Calculations on bromoform (CHBr3) (P63) with r2SCAN+D3(BJ) yield an a of 6.292 Å, a unit cell dimension c of 6.950 Å, a density ρ of 3.523 g/cc and a mean nearest-neighbour (NN) spacing of 1.594 Å.

Calculations on rhombohedral SiNH6F (R3m) (under 1 GPa pressure) with HSE06+D3 yield an a of 4.511 Å, a density ρ of 1.283 g/cc, a mean nearest-neighbour (NN) spacing of 1.297 Å, a first-shell H bond distance (max.) of 1.467 Å and a volume strain εV of -5.537 %.

With GGA-PBEsol, we obtain for orthorhombic Pd3Fe2Mn2 (Imm2) (remark: doubtful) an a of 2.640 Å, a cell parameter along the b axis of 3.549 Å, a unit cell dimension c of 18.94 Å, a density ρ of 10.12 g/cc, a mean nearest-neighbour (NN) spacing of 2.493 Å and a d_min(Mn–first shell) of 2.374 Å.

Calculations on rhombohedral InSc2S (R-3m) (-1.5% [1-100] uniaxial strain) with r²SCAN yield an a of 3.535 Å, a unit cell dimension c of 22.80 Å, a density ρ of 4.740 g/cc, a mean nearest-neighbour (NN) spacing of 2.671 Å, a d_min(S–first shell) of 2.535 Å and a first-shell S bond distance (max.) of 2.546 Å.

Calculations on monoclinic RhSb2 (P21/c) (-1.2% [100] uniaxial strain) with r²SCAN yield an a of 6.577 Å, a cell parameter along the b axis of 6.617 Å, a unit cell dimension c of 6.730 Å, a density ρ of 8.707 g/cc, a mean nearest-neighbour (NN) spacing of 2.624 Å and a d_min(Sb–first shell) of 2.601 Å. Experiment gives RhSb2 (P21/c) a = 6.616, b = 6.56, c = 6.686 Å (powder, on the paper's own axes). Experiment gives unstrained RhSb2 (P21/c) a density of 8.85 g/cm³.

Calculations on orthorhombic CrLaC2 (Amm2) (FM configuration) with GGA-PBEsol yield an a of 4.087 Å, a cell parameter along the b axis of 4.646 Å, a unit cell dimension c of 5.949 Å, a density ρ of 6.319 g/cc and a mean nearest-neighbour (NN) spacing of 1.874 Å.

Calculations on monoclinic TiZrSSe3 (Pm) with r2SCAN+rVV10 yield an a of 6.060 Å, a cell parameter along the b axis of 3.642 Å, a unit cell dimension c of 6.313 Å, a density ρ of 4.863 g/cc, a mean nearest-neighbour (NN) spacing of 2.530 Å and a lattice parameter β (conventional cell) of 90.17 degrees.

With r²SCAN, we obtain for orthorhombic Al3Ni3RuTi (Amm2) (+0.8% [100] uniaxial strain) an a of 4.186 Å, a cell parameter along the b axis of 8.417 Å, a unit cell dimension c of 5.727 Å, a density ρ of 6.683 g/cc, a mean nearest-neighbour (NN) spacing of 2.522 Å and a d_min(Ti–first shell) of 2.527 Å.

Calculations on orthorhombic PdSiTe (Pca21) with r²SCAN yield an a of 6.208 Å, a cell parameter along the b axis of 6.322 Å, a unit cell dimension c of 6.185 Å, a density ρ of 7.173 g/cc, a mean nearest-neighbour (NN) spacing of 2.493 Å and a d_min(Te–first shell) of 2.604 Å.

Calculations on CsKInBi (R3m) (at 2 GPa) with HSE06 yield an a of 5.155 Å, a unit cell dimension c of 20.53 Å, a density ρ of 5.227 g/cc, a mean nearest-neighbour (NN) spacing of 3.322 Å, a d_min(Cs–first shell) of 3.523 Å and a first-shell Cs bond distance (max.) of 3.774 Å.

Calculations on rhombohedral Ga2Co4FeMn (R3m) (under biaxial strain of +3.6% in the (11-20) plane) with GGA-PBEsol yield an a of 4.067 Å, a unit cell dimension c of 40.59 Å, a density ρ of 8.594 g/cc, a mean nearest-neighbour (NN) spacing of 2.419 Å, a d_min(Ga–first shell) of 2.411 Å and a first-shell Ga bond distance (max.) of 2.987 Å.

With PBE+U, we obtain for MnCo3Ge2O8 (Imma) an a of 6.000 Å, a cell parameter along the b axis of 12.01 Å and a unit cell dimension c of 8.590 Å.

Calculations on hexagonal CoRuMo (P63/mmc) (+1.5% [1-100] uniaxial strain) with r²SCAN yield an a of 4.195 Å, a unit cell dimension c of 5.214 Å, a density ρ of 10.81 g/cc, a mean nearest-neighbour (NN) spacing of 2.469 Å, a d_min(Ru–first shell) of 2.607 Å and a first-shell Ru bond distance (max.) of 2.766 Å.

With r²SCAN, we obtain for HfZrTi2Pd4Cu4Al4 (I-42m) an a of 6.199 Å, a unit cell dimension c of 12.46 Å, a density ρ of 8.003 g/cc and a mean nearest-neighbour (NN) spacing of 2.653 Å.

With r²SCAN, we obtain for B19 TiPd (Pmma) (-2.4% uniaxial strain along [100]) an a of 4.451 Å, a cell parameter along the b axis of 2.801 Å, a unit cell dimension c of 4.922 Å, a density ρ of 8.350 g/cc, a mean nearest-neighbour (NN) spacing of 2.685 Å and a d_min(Ti–first shell) of 2.685 Å. In experiments on TiPd (Pmma), a = 4.55 Å (powder, X-ray diffraction, on the paper's own axes).

With r²SCAN, we obtain for tetragonal Cu4AuCa2As3 (P-4m2) (under biaxial strain of -1.2% in the (001) plane) an a of 4.097 Å, a unit cell dimension c of 10.45 Å, a density ρ of 7.161 g/cc, a mean nearest-neighbour (NN) spacing of 2.556 Å, a d_min(Cu–first shell) of 2.324 Å and a first-shell Cu bond distance (max.) of 2.537 Å.

Calculations on trigonal ordered In0.5Ga0.5N (P-3m1) with r²SCAN yield an a of 3.144 Å, a unit cell dimension c of 15.48 Å, a density ρ of 7.989 g/cc and a mean nearest-neighbour (NN) spacing of 2.214 Å.

Calculations on rhombohedral ThNF (R-3m) with HSE06 yield an a of 3.997 Å, a unit cell dimension c of 20.31 Å, a density ρ of 9.399 g/cc and a mean nearest-neighbour (NN) spacing of 2.434 Å. When it is measured, a = 4.009, c = 20.229 Å.

Calculations on tetragonal CuRh8 (I4/mmm) (under 4 GPa pressure) with r²SCAN yield an a of 7.998 Å, a unit cell dimension c of 3.776 Å, a density ρ of 12.19 g/cc, a mean nearest-neighbour (NN) spacing of 2.657 Å, a d_min(Rh–first shell) of 2.654 Å and a first-shell Rh bond distance (max.) of 2.680 Å.

With r²SCAN, we obtain for Sc2InO (R-3m) (at 3 GPa) an a of 3.254 Å, a unit cell dimension c of 21.48 Å, a density ρ of 5.583 g/cc, a mean nearest-neighbour (NN) spacing of 2.428 Å, a d_min(Sc–first shell) of 2.224 Å and a first-shell Sc bond distance (max.) of 2.224 Å.

Calculations on SnMg2F6 (P-62m) (-0.5% uniaxial strain along [0001]) with GGA-PBEsol yield an a of 5.108 Å, a unit cell dimension c of 5.380 Å, a density ρ of 3.843 g/cc, a mean nearest-neighbour (NN) spacing of 2.053 Å, a d_min(Sn–first shell) of 2.439 Å and a first-shell Sn bond distance (max.) of 2.439 Å.

Calculations on rhombohedral FeBr3 (R-3) (under 2 GPa pressure) with r2SCAN+rVV10 yield an a of 6.281 Å, a unit cell dimension c of 17.50 Å, a density ρ of 4.924 g/cc, a mean nearest-neighbour (NN) spacing of 2.516 Å, a d_min(Fe–first shell) of 2.516 Å and a first-shell Fe bond distance (max.) of 2.519 Å. Experiment gives FeBr3 (hexagonal, R-3) at ambient pressure a density of 4.5 g/cm³. Experiment gives FeBr3 (α-TiCl3 type, R-3) at ambient pressure a = 6.42, c = 18.4 Å (X-ray diffraction).

Calculations on cubic InPtTi6 (Pm-3) (under 3 GPa pressure) with r²SCAN yield an a of 5.086 Å, a density ρ of 7.538 g/cc, a mean nearest-neighbour (NN) spacing of 2.541 Å, a d_min(In–first shell) of 2.866 Å, a first-shell In bond distance (max.) of 2.866 Å and a volume strain εV of -2.053 %.

Calculations on orthorhombic TeSeO4 (Ima2) with r²SCAN yield an a of 6.745 Å, a cell parameter along the b axis of 12.55 Å, a unit cell dimension c of 4.430 Å, a density ρ of 4.793 g/cc, a mean nearest-neighbour (NN) spacing of 1.776 Å and a d_min(Te–first shell) of 1.901 Å. As measured, TeSeO4 (Cc) has a density of 4.927 g/cm³ (X-ray diffraction).

Calculations on tetragonal CoMn2Ge (P4/mmm) with GGA-PBEsol yield an a of 3.576 Å, a unit cell dimension c of 3.617 Å, a density ρ of 8.670 g/cc, a mean nearest-neighbour (NN) spacing of 2.528 Å, a d_min(Co–first shell) of 2.528 Å and a first-shell Co bond distance (max.) of 2.543 Å.

With HSE06, we obtain for R-Nb2O5 (under biaxial strain of -0.75% in the (100) plane) an a of 12.90 Å, a cell parameter along the b axis of 3.789 Å, a unit cell dimension c of 3.948 Å, a density ρ of 4.574 g/cc, a mean nearest-neighbour (NN) spacing of 1.842 Å and a d_min(O–first shell) of 1.761 Å. Experiment gives unstrained Nb2O5 (monoclinic) a density of 4.6 g/cm³.

Calculations on In5PAs4 (Imm2) (+0.75% biaxial strain in the (100) plane) with r²SCAN yield an a of 4.272 Å, a cell parameter along the b axis of 21.62 Å, a unit cell dimension c of 6.108 Å, a density ρ of 5.327 g/cc, a mean nearest-neighbour (NN) spacing of 2.618 Å and a d_min(P–first shell) of 2.578 Å.

Calculations on trigonal Zn5MgSe2Te4 (P3m1) (+0.75% [1-100] uniaxial strain) with HSE06 yield an a of 4.286 Å, a unit cell dimension c of 21.08 Å, a density ρ of 5.075 g/cc, a mean nearest-neighbour (NN) spacing of 2.584 Å, a d_min(Te–first shell) of 2.635 Å and a first-shell Te bond distance (max.) of 2.795 Å.

Calculations on trigonal Zn7PbO8 (P3m1) (under biaxial strain of +4.5% in the (0001) plane) with r²SCAN yield an a of 6.917 Å, a unit cell dimension c of 5.160 Å, a density ρ of 6.158 g/cc, a mean nearest-neighbour (NN) spacing of 2.020 Å, a d_min(O–first shell) of 1.977 Å and a first-shell O bond distance (max.) of 2.084 Å.

With r2SCAN+D3(BJ), we obtain for trigonal W3TaSSe7 (P3m1) (-1.5% [11-20] uniaxial strain) an a of 3.317 Å, a unit cell dimension c of 25.90 Å, a density ρ of 8.949 g/cc, a mean nearest-neighbour (NN) spacing of 2.517 Å, a d_min(Ta–first shell) of 2.556 Å and a first-shell Ta bond distance (max.) of 2.570 Å.

Calculations on orthorhombic Zn2Ni3Pt3 (Pmmm) with r²SCAN yield an a of 3.815 Å, a cell parameter along the b axis of 3.863 Å, a unit cell dimension c of 7.094 Å, a density ρ of 14.17 g/cc and a mean nearest-neighbour (NN) spacing of 2.589 Å.

Calculations on triclinic TeSe3O (P1) (+1.5% [010] uniaxial strain) with GGA-PBEsol yield an a of 4.048 Å, a cell parameter along the b axis of 6.334 Å, a unit cell dimension c of 9.731 Å, a density ρ of 5.233 g/cc, a mean nearest-neighbour (NN) spacing of 2.246 Å and a d_min(O–first shell) of 1.992 Å.